Experiment gives RuBiBa2O6 (Cmcm) a volume of 15.85 Å³/atom (293 K, diffraction). With r2SCAN, we obtain for RuBiBa2O6 in R-3 a volume per atom of 15.2 Å³/atom.
Calculations on LuCuMgS3 in Cmcm with HSEsol yield a formation energy per atom of -1.52 eV atom⁻¹.
Calculations on DyNiSb in F-43m with PBE (remark: 4f moments left out) yield a net magnetic moment μ of 0.00 μ_B/atom.
In the lab, AlCaNaF6 (P321) shows a volume of 12.95 Å³/atom (diffraction). Calculations on β-AlCaNaF6 with r²SCAN0 yield a volume per atom of 12.7 Å³/atom.
With HSE06, we obtain for Pd2SeSCl2 in Cm a calculated smallest valence-to-conduction band separation at the same k-point of 2.06 eV.
Calculations on Al3RhNi2 in P4/mmm with PBEsol yield a net magnetic moment μ of 0.00 μ_B/atom.
Calculations on NbBe2 in Fd-3m with PBE yield a bulk modulus B of 156 GPa.
With r²SCAN+U, we obtain for RuCoCl6 in R-3 a net magnetic moment μ of 0.00 μ_B/atom.